First-principles data

formula & space group & case & method & remark & result & experiment \\
\hline
Zr3GeO8 & I-42m & - & PBEsol & - & volume 10.9 Å^3/atom & volume 10.91 Å³/atom (diffraction) \\
Pb2AlTaO6 & P4/mmm & +0.5% biaxial strain parallel to (001) & r2SCAN & - & volume 12.3 Å^3/atom & - \\
W3MoS8 & P-6m2 & -1.5% biaxial strain parallel to (0001) & vdW-DF-cx & - & volume 17.2 Å^3/atom & - \\
HfGeZrTiO8 & I-4 & - & HSE06 & - & computed smallest valence-to-conduction band gap at the same k-point 5.148 eV & - \\
SrBr2 & Fm-3m & on the lattice of SrCl2 & r2SCAN & - & K0 63 GPa & - \\
Al3InN4 & Amm2 & ordered variant in Imm2 & WC & - & computed energy band gap 1.92 eV & - \\
CuInTe2 & C2/m & +1% biaxial strain parallel to (100) & PBE & - & computed energy band gap 0.00 eV & unstrained CuInTe2 (chalcopyrite, I-42d): band gap 0.96 eV (300 K) \\
PtTi2 & Fm-3m & - & SCAN & - & volume 18.6 Å^3/atom & - \\
InB2Sb3 & P3m1 & - & PBEsol & - & density of states N(E) averaged over approximately EF ± 0.2 eV 0.367 states/eV per atom & - \\
Cu2BiSb & P-6m2 & - & PET-OMAD-S (machine-learned potential) & - & wavenumber of the lowest-lying optical phonon at the Brillouin zone centre (negative if imaginary) 79.33 1/cm & - \\
La2GaAlO6 & P4/mmm & under an applied pressure of 2.5 GPa & PBEsol & - & ΔV/V0 -1.200 % & - \\
In2GaAlSe6 & P-6m2 & - & SevenNet-0 (machine-learned potential) & - & shear modulus (VRH average) 6.05 GPa; Young's modulus (Voigt–Reuss–Hill average) 17.49 GPa; elastic stiffness c11 63.16 GPa; elastic stiffness c12 62.54 GPa; elastic stiffness c13 39.87 GPa; elastic stiffness c33 77.45 GPa & - \\
Y3ScO6 & R3 & -0.5% biaxial strain in the (10-10) plane & PBEsol & doubtful & hole effective mass (harmonic mean over directions) 2.916 m₀ & - \\
Nb2SiN & P4/mmm & - & PET-OMat-S (machine-learned potential) & - & volume 14.2 Å^3/atom & - \\
Sc3BAlN5 & Cm & - & PET-OMAD-S (machine-learned potential) & without LO-TO splitting & highest phonon wavenumber at q = 0 (without LO–TO splitting) 1136 1/cm & - \\
HfWC & P3m1 & - & PBEsol & - & θD from elastic constants 384.9 K & - \\
LiSbS2 & R-3m & ε_[11-20] = -1%, uniaxial & PET-OMat-S+D3(BJ) (machine-learned potential) & - & volume 19.4 Å^3/atom & - \\
Cs2SnCdI6 & P4/m & keeping the Cs2SnGeI6 lattice & HSE06@PBE & - & computed smallest valence-to-conduction band gap at the same k-point 2.054 eV & - \\
Li2TaNbO6 & R-3 & - & PBE & - & computed smallest valence-to-conduction band gap at the same k-point 3.119 eV & - \\
PbGe3 & P-4m2 & on the lattice of SnGe3 & LDA & - & K0 67 GPa & - \\
Cd2Zn2Se2TeS & P3 & - & Stillinger-Weber (force field) & - & volume 25.8 Å^3/atom & - \\
CoAl & Cm & +1% biaxial strain parallel to (010) & PBEsol & - & maximum distance from Co to its first-shell neighbors 2.896 Å; (010) out-of-plane strain -0.776 % & - \\
Cs2PtC2 & P-3m1 & ε_[0001] = +4.5%, uniaxial & PET-OMat-S (machine-learned potential) & - & E_strained − E_unstrained 44.33 meV atom⁻¹; uniaxial tensile stress (negative in compression) 9.700 GPa & - \\
Zn7S4Se3 & R3m & - & PET-OMat-S (machine-learned potential) & - & K0 62 GPa & - \\